Calculated properties

At the DD-r²SCANH level, hexagonal LiTaO2 (space group P6_3/mmc, hexagonal) shows a computed lowest direct band-gap energy E_dir of 2.854 eV.
According to hybrid DFT (HSE06), hexagonal Pb5HgS4Se2 (space group P-6m2, hexagonal) has a D_calc of 6.460 g cm⁻³, an avg. NN distance r_NN of 2.835 Å, a lattice parameter a of 5.053 Å, a length of lattice vector c of 17.70 Å and a mean Pb-site bond distance (CN = 4) of 2.906 Å.
At the hybrid DFT (HSE06) level, post-aragonite CaCO3 (space group Pmmn, orthorhombic) (under 6 GPa) shows a computed lowest direct band-gap energy E_dir of 6.451 eV.
According to DFT (PBEsol), orthorhombic MnPd11 (space group Immm, orthorhombic) (biaxially strained by -0.8% in the (001) plane) (remark: not the ground state) has a mean atomic volume of 14.4 Å³ per atom.
According to hybrid DFT (HSE06), tetragonal YTaGe (space group P4/nmm, tetragonal) has a N(E) within ~0.2 eV of E_F of 0.806 states/eV per atom, a G_VRH of 54.46 GPa, an E_VRH of 141.0 GPa, an elastic stiffness constant C11 of 162.1 GPa, an elastic stiffness constant C12 of 130.5 GPa and an elastic stiffness constant C13 of 60.57 GPa.
At the DFT-LDA level, hexagonal CsPbCO3H (space group P-6m2, hexagonal) shows a hole eff. mass (directional harmonic avg.) of 0.096 mₑ.
At the GAM level, tetragonal HfFeSi (space group P4/nmm, tetragonal) (remark: doubtful: it relaxed to a cell whose proportions differ from the given one's by over 8%; without LO-TO splitting) shows a highest-frequency Γ mode without LO–TO splitting of 468 cm⁻¹.
At the DFT (PBEsol) level, ScTiMn4 (space group P4/mmm) shows a D_calc of 6.743 g cm⁻³, an avg. NN distance r_NN of 2.471 Å, a lattice parameter a of 2.851 Å, a length of lattice vector c of 9.471 Å and a mean first-shell distance at the Mn site of 2.671 Å.
At the DFT (PBEsol) level, Al2B6N5P3 (space group P3m1) shows a bulk elastic modulus of 211 GPa.
At the DFT (r2SCAN) level, chalcopyrite AgAlS2 (biaxially strained by +2% in the (100) plane) shows a computed lowest direct band-gap energy E_dir of 2.464 eV. As measured, unstrained AgAlS2 (I-42d) has a band gap of 3.13 eV (single crystal, room-temperature gap).
At the hybrid DFT (HSE06) level, Sc2CoPb (space group P4/mmm) (remark: doubtful) shows a net spin moment of 0.18 μB per atom.
According to DFT (r2SCAN), tetragonal Ti2Cu3 (space group P4/nmm, tetragonal) ([100], [001] shear strain component = +1.12%) has an avg. NN distance r_NN of 2.559 Å, a minimum first-shell distance around Cu of 2.520 Å and a longest Cu–neighbour distance in the first coordination sphere of 3.118 Å.
According to DFT (PBEsol), tetragonal Mo2CrPtN (space group P4/mmm, tetragonal) has a minimum optical phonon frequency ω_min at the Γ point (imaginary modes negative) of -95.02 cm⁻¹.
At the DFT (r2SCAN) level, tetragonal Mg4ZrAg5 (space group P4/mmm, tetragonal) (+1% biaxial (110) strain at constant perpendicular cell length) shows a N(E) within ~0.2 eV of E_F of 0.467 states/eV per atom, a strain energy E_s of 2.037 meV/atom and a mean biaxial stress (tension positive) of 1.740 GPa.
At the optB88-vdW level, rhombohedral VS2H (space group R3m, rhombohedral) (using the TaS2H cell parameters) shows a computed E_gap of 0.42 eV.
According to HSEsol, cubic MgZrCo2 (space group Fm-3m, cubic) has a N(E) within ~0.2 eV of E_F of 0.088 states/eV per atom.
At the DFT (PBEsol) level, orthorhombic CdHgSeTe (space group Pmm2, orthorhombic) shows a lattice parameter a of 4.473 Å, a b lattice parameter of 4.475 Å, a length of lattice vector c of 6.287 Å, a D_calc of 6.856 g cm⁻³ and an avg. NN distance r_NN of 2.702 Å.
At the DFT (PBEsol) level, tetragonal LiYO2 (space group I41/amd) shows a formation enthalpy of -3.02 eV per atom.
According to MACE-MPA-0 (machine-learned potential), In2S3 (space group Cc) (-1.5% uniaxial strain along [010]) has a mean atomic volume of 27.1 Å³ per atom. Experimentally, unstrained In2S3 (R-3c) has a volume of 21.83 Å³/atom (diffraction).
At the DFT (PBEsol) level, orthorhombic PtPd2Al (space group Fmmm, orthorhombic) (ε_[100] = +1%, uniaxial) shows a mean atomic volume of 14.4 Å³ per atom.
According to HSE06+D3, Ne (space group Fm-3m) has a m_e* of 0.76 mₑ. When Ne (solid, Fm-3m) is measured, the electron mass is 0.5 m_e (from Wannier series of methyl iodide impurity, impurity absorption spectra).
According to SOGGA11, C12H8AgN5O3 (space group C2) (at 4.5 GPa) (remark: doubtful) has a hole eff. mass (directional harmonic avg.) of 4.224 mₑ.
At the DFT (PBEsol) level, orthorhombic Mn3Ga2Si (space group Cmmm, orthorhombic) shows a net spin moment of 1.07 μB per atom.
At the PBEsol+SOC level, tetragonal Mn2RuAuSb2 (space group P-4m2, tetragonal) (ε_[110] = +2%, uniaxial) shows a net spin moment of 1.18 μB per atom.
According to SCAN+rVV10, β-O (space group R-3m) has a net spin moment of 1.00 μB per atom.
At the hybrid DFT (HSE06) level, rhombohedral Ir3Al3Si (space group R-3m, rhombohedral) shows a N(E) within ~0.2 eV of E_F of 0.356 states/eV per atom, a G_VRH of 86.06 GPa, an E_VRH of 228.2 GPa, an elastic stiffness constant C11 of 358.3 GPa, an elastic stiffness constant C12 of 176.2 GPa and an elastic stiffness constant C13 of 134.8 GPa.
At the rVV10 level, rhombohedral TiSn2S6 (space group R-3, rhombohedral) shows a computed E_gap of 0.00 eV.
According to DFT (PBEsol), orthorhombic InBPAs (space group Pmn2_1, orthorhombic) has a mean atomic volume of 18.7 Å³ per atom.
According to hybrid DFT (HSE06), PbGeS3 (space group P-31m) has a computed E_gap of 0.00 eV. As measured, PbGeS3 (monoclinic, P21/c) has a band gap of 2.57 eV.
According to r²SCAN-L, tetragonal Cd2HgS3 (space group I4/mmm, tetragonal) has a N(E) within ~0.2 eV of E_F of 0.173 states/eV per atom.
According to hybrid DFT (HSE06), rhombohedral Na4AuI5 (space group R-3m, rhombohedral) has a computed lowest direct band-gap energy E_dir of 2.594 eV.
According to DFT (PBEsol), tetragonal HfPd9Ga2 (space group P4/mmm, tetragonal) (using the HfPd9Sn2 cell parameters) has an elastic stiffness constant C33 of 172.3 GPa, an elastic stiffness constant C44 of 69.94 GPa, a Voigt-Reuss-Hill Poisson ratio ν_VRH of 0.334, a polycrystalline P-wave velocity of 4.287 km/s, a transverse wave speed c_T in a polycrystalline solid of 2.139 km/s and a θ_D from the mean sound velocity of 285.8 K.